Simulation summary

PET-OMAD-S (machine-learned potential) predicts that InB2 in P6/mmm has a volume of 12.2 Å3/atom.
r2SCAN gives zirconium titanium oxide (Zr3TiO8) in I-42m (biaxial ε∥ = +1.6%, (001) plane) a volume of 11.4 Å3/atom.
vdW-DF2 predicts that cadmium mercury telluride (CdHg3Te4) in R3m has a volume of 40.7 Å3/atom.
r²SCAN+D3(BJ) predicts that C4H4GaI3N2 in P-1 (pressure: 6 GPa) has a frequency of the lowest Γ-point optical mode (negative values denote imaginary frequencies) of 34.80 1/cm.
PBEsol predicts that intermetallic WNi2 in Cmcm (+2% equibiaxial strain in (001), other strain components zero) has a N(E) within ~0.2 eV of EF of 0.756 states/eV per atom, an E_strained − E_unstrained of 18.25 meV atom⁻¹ and an average in-plane stress (σxx + σyy)/2 (tensile > 0) of 11.81 GPa.
HSE06 predicts that Cu2CdGeTe4 in I-42m has a calculated Eg^dir of 0.748 eV.
r2SCAN predicts that Ti3TaC3 in Cmcm (+1.6% biaxial strain in the (010) plane) has a N(E) within ~0.4 eV of EF of 0.362 states/eV per atom, an E_strained − E_unstrained of 8.807 meV atom⁻¹ and an average in-plane stress (σxx + σyy)/2 (tensile > 0) of 7.260 GPa.
PBEsol predicts that Dy2IrRu3Si4 in C222 has a N(E) within ~0.2 eV of EF of 1.458 states/eV per atom, a spin polarisation near the Fermi level of -69.29 % and a maximum site-projected spin moment of 4.659 Bohr magnetons.
r²SCAN+D3(BJ) gives TaMo3S5Te3 in Pm an average distance from the Mo site to the atoms in its nearest-neighbour shell of 2.410 angstrom.
rVV10 predicts that C18Br2F10N2S2 in P21/c has a volume of 13.8 Å3/atom. When C18Br2F10N2S2 (P21/c) is measured, the volume is 14.10 Å³/atom (110 K, diffraction).
PBEsol predicts that lead magnesium selenide (PbMgSe2) in R-3m (50% unlike-species pairs, P-1 ordering) has a calculated band gap of 0.64 eV.
PBE0 predicts that cesium palladium sulfide (Cs2PdS2) in Cmc21 has a calculated band gap of 2.94 eV.
MACE-MPA-0 (machine-learned potential) gives BaLaNO in R3m (-1.6% biaxial strain in the (0001) plane) a volume of 19.6 Å3/atom.
PET-OMat-S (machine-learned potential) predicts that intermetallic VTaMoIr in F-43m has a frequency of the lowest Γ-point optical mode (negative values denote imaginary frequencies) of 139.8 1/cm.
PBEsol+DMFT gives titanium bismuth antimonide (Ti2BiSb3) in Fmm2 a maximum long-time d-shell magnetic moment in the paramagnetic phase of 0.098 Bohr magnetons, a highest instantaneous on-site magnetic moment of the d electrons of 1.652 Bohr magnetons and a mass enhancement factor of 1.146.
optB86b-vdW+U+SOC predicts that C10H2CuF12O4 in P-1 (at 2 GPa) has a maximum site-projected spin moment of 0.653 Bohr magnetons and a max. abs. orbital moment on a single atom of 0.036 Bohr magnetons.